Computed values

## CdCa2O3 (P-3m1, trigonal)
r2SCAN meta-GGA results
remark: without LO-TO splitting
highest phonon wavenumber at q = 0 (without LO–TO splitting): 506 cm-1

## Cu2CdSnS2Se2 (C2), +1.5% biaxial strain in the (001) plane
r2SCAN meta-GGA results
energy relative to the unstrained structure: 2.701 meV per atom
average in-plane stress (tensile positive): 1.254 GPa

## WTiSi (I4mm, tetragonal)
DFT (PBEsol) results
300 K lattice-scattering resistivity in the basal plane: 35.79 μΩ-cm
ρph(300 K) along c: 24.67 μΩ-cm
electron-phonon mass enhancement parameter λ: 0.352
electron mean free path λ (300 K): 5.182 nm

## 3R-MoSe2
GW (G₀W₀@HSE06) results
calculated energy gap: 1.37 eV
experiment: MoSe2 (3-layer polytype, R3m): optical gap 1.51 eV (nanostructure, 2 layers, photoluminescence)

## TaSc2LiO6 (R3, rhombohedral), +2.25% biaxial strain in the (0001) plane, other dimensions held
HSE06 hybrid DFT results
remark: without LO-TO splitting
highest phonon wavenumber at q = 0 (without LO–TO splitting): 741 cm-1

## BiAgCa (F-43m, cubic)
DFT (PBEsol) results
VRH shear modulus G: 25.14 GPa
Hill Young's modulus EH: 64.74 GPa
elastic modulus C11: 77.33 GPa
elastic modulus C12: 37.60 GPa
elastic modulus C44: 29.42 GPa
Poisson's ratio νH in the Hill approximation: 0.288

## MnTe (Cmc21), -2.4% biaxial strain in the (100) plane
optB88-vdW+U+SOC results
net spin moment: 0.00 μ_B/atom

## KRb4H5 (R-3m, rhombohedral), -3% biaxial strain in the (0001) plane, other dimensions held
BEEF-vdW results
energy relative to the unstrained structure: 5.133 meV per atom
average in-plane stress (tensile positive): -0.957 GPa

## ZrHfGe2 (R-3m, rhombohedral)
r2SCAN meta-GGA results
bulk resistivity × MFP, basal plane: 37.84 10⁻¹⁶ Ω m²
c-axis resistivity–mean free path product: 35.98 10⁻¹⁶ Ω m²

## FeCu2Br4 (I-42m, tetragonal)
MACE-MPA-0 (machine-learned potential) results
ΔHf: -0.46 eV per atom

## InCaSe2 (P4/mmm, tetragonal)
PET-OMAD-S (machine-learned potential) results
VRH shear modulus G: 21.83 GPa
Hill Young's modulus EH: 57.13 GPa
elastic modulus C11: 82.52 GPa
elastic modulus C12: 40.78 GPa
elastic modulus C13: 26.77 GPa
elastic modulus C33: 93.65 GPa

## Cu2GeSSe2 (Cmc21, orthorhombic), +2.4% biaxial strain in the (010) plane
DFT-LDA results
calculated energy gap: 0.00 eV

## Zn2Si (P-3m1, trigonal)
DFT (PBEsol) results
elastic modulus C44: 17.22 GPa
Drude plasma energy ħω_p averaged over directions: 11.83 eV
bare in-plane plasma frequency ωp,ab: 11.73 eV
c-axis unscreened plasma energy: 12.03 eV
mean ρ0 × λ over crystal directions: 5.634 10⁻¹⁶ Ω m²
bulk resistivity × MFP, basal plane: 5.660 10⁻¹⁶ Ω m²

## AlInCuLiTe2S2 (P1, triclinic)
r2SCAN meta-GGA results
electron band mass: 0.23 m₀

## Ga2Ni2MgLa (P-3m1, trigonal), at 6 GPa
r2SCAN+rVV10 results
electronic density of states near the Fermi level (within about 0.2 eV): 0.539 states/eV per atom

## Y3Sc4N7 (Immm, orthorhombic)
r2SCAN meta-GGA results
calculated energy gap: 0.43 eV

## ZnCdSr (P4/nmm, tetragonal)
PET-OMat-S (machine-learned potential) results
remark: doubtful: it relaxed to a cell whose proportions differ from the given one's by over 8%
V/N: 27.9 A^3/atom

## SrCaPb2TeS3 (Pm)
PET-OMat-S (machine-learned potential) results
V/N: 29.1 A^3/atom

## In4PdNi3 (Im-3m, cubic)
PBEsol+SOC results
remark: doubtful
electronic density of states near the Fermi level (within about 0.2 eV): 0.415 states/eV per atom

## GeSi3 (P3m1, trigonal), at 8 GPa
r2SCAN meta-GGA results
(V − V0)/V0: -7.213 %

## In3Pd2Rh (P4/mmm, tetragonal)
r2SCAN meta-GGA results
V/N: 17.1 A^3/atom

## Ga2PN (P4/mmm, tetragonal)
HISS results
V/N: 13.0 A^3/atom

## wurtzite SiGe (P63mc)
GFN1-xTB (tight binding) results
lowest zone-centre optic mode frequency (negative when imaginary): 62.13 cm-1

## LaInCN2O2 (P3m1), on the lattice of LaYCN2O2
DFT (PBEsol) results
remark: without LO-TO splitting
highest phonon wavenumber at q = 0 (without LO–TO splitting): 2049 cm-1

## BiTeF (P63mc, hexagonal), +2% biaxial strain in the (0001) plane, other dimensions held
r2SCAN+D3(BJ)-ATM results
average electronic part of the relative permittivity: 7.947
mean long-wavelength refractive index: 2.819

## CaFeCoP2 (I-4m2)
HSE06 hybrid DFT results
bulk modulus B: 131 GPa

## VZr3Hf2N6 (P-62m, hexagonal)
DFT (PBEsol) results
remark: without LO-TO splitting
highest phonon wavenumber at q = 0 (without LO–TO splitting): 672 cm-1

## AlOsMoLi (F-43m, cubic)
r2SCAN+SOC results
electronic density of states near the Fermi level (within about 0.2 eV): 0.107 states/eV per atom

## InYGe2O7 (C2, monoclinic), -2% biaxial strain in the (001) plane
mTASK results
calculated smallest direct gap: 5.241 eV

## Rb4HCl3 (Cmmm, orthorhombic)
DFT (PBEsol) results
static εr: 6.7

## Al3Rh2Mo (P4/mmm, tetragonal)
optPBE-vdW results
calculated energy gap: 0.00 eV

## LiLa2C3O9F (P-6m2)
DFT (PBEsol) results
V/N: 11.6 A^3/atom